Simulation summary

[rev-vdW-DF2] GeNCl (Pmn21): volume = 19.1 Å3/atom
[r²SCAN+U] Ag2NiCl4 (Cmmm): volume = 23.0 Å3/atom
[r²SCAN] CsTi2Po2O (P4/mmm): volume = 27.2 Å3/atom
[r²SCAN+D4] VOF3 (Imm2): volume = 12.6 Å3/atom; vs observed: VOF3 (P21/c): volume = 13.02 Å³/atom (183 K, diffraction)
[r²SCAN] YFe2Co3 (R3m): volume = 13.9 Å3/atom
[r²SCAN] CuBS2 (P21/c): volume = 14.8 Å3/atom
[r²SCAN+U] La4Cr2O4I9 (C2/m): volume = 33.5 Å3/atom
[r²SCAN+D4] H2SCl2O4 (Cm): volume = 14.5 Å3/atom
[r²SCAN] Th6Mn23-type Zr6Fe23 (Fm-3m): volume = 14.0 Å3/atom; vs observed: volume = 13.77 Å³/atom (diffraction)
[r²SCAN] CaRu4Ge4Sb2 (I-42m), spin polarization neglected: volume = 18.6 Å3/atom
[r²SCANh] Th2(CN2)N2 (P-3m1): volume = 16.4 Å3/atom
[r²SCAN] LiCr2F6 (P42nm): volume = 11.2 Å3/atom
[HSE] Cd2OS (C222): volume = 20.3 Å3/atom
[r²SCAN] Cr2TiO5 (C2/c): volume = 10.1 Å3/atom
[r²SCAN+rVV10] FeH(OH)F2·H2O (C2/m): volume = 8.7 Å3/atom
[r²SCAN+rVV10] SmBiTe (P4/nmm): volume = 30.4 Å3/atom